Calculated properties

[PBEsol] L10 CoPt: D(E) averaged from about 0.4 eV below to about 0.4 eV above E_F = 1.184 states/eV per atom, spin polarisation near the Fermi level = -54.09 %, maximum local spin moment = 1.843 Bohr magnetons, intraband plasma frequency ω_p (isotropic average) = 7.058 eV, ab-plane unscreened plasma frequency = 7.275 eV, ħω_p,c = 6.600 eV; vs lab value: ordered moment 1.7 μB (for Co, on a powder)
[PBE] BaClSb (space group Cc): a-axis length = 9.716 angstrom, cell length b = 5.333 angstrom, lattice constant c = 9.849 angstrom, mass per unit volume = 4.264 g cm⁻³, mean nearest-neighbour distance = 2.956 angstrom, lattice angle β of the conventional cell = 116.0 °
[HSE06@PBE] CaF2 (space group Fm-3m): calculated energy gap = 9.2 eV; vs lab value: band gap 12.0 eV (fluorite)
[rev-vdW-DF2] CNb4P7Ta4 (space group Imm2) (remark: doubtful: it includes the strain energy of another functional's geometry): ΔE_f = -0.8 eV/atom
[PBEsol+U] CrCuS2 (space group R3m): maximum local spin moment = 3.114 Bohr magnetons; vs lab value: ordered moment 2.37 μB (for Cr, by neutron diffraction)
[PBEsol] TaNbCo6 (space group P4/mmm), Hf substituting for Ta, 1 in 4: D(E) averaged from about 0.4 eV below to about 0.4 eV above E_F = 1.105 states/eV per atom
[PBEsol] GePd3PtSi3 (space group Pm): mass per unit volume = 9.320 g cm⁻³, mean nearest-neighbour distance = 2.440 angstrom, a-axis length = 5.589 angstrom, cell length b = 3.520 angstrom, lattice constant c = 6.078 angstrom, lattice angle β of the conventional cell = 90.06 °
[PBE] TiNiSi (space group P4/nmm), (001) surface, 18.6 Å film: γ_surf = 1.8 J/m²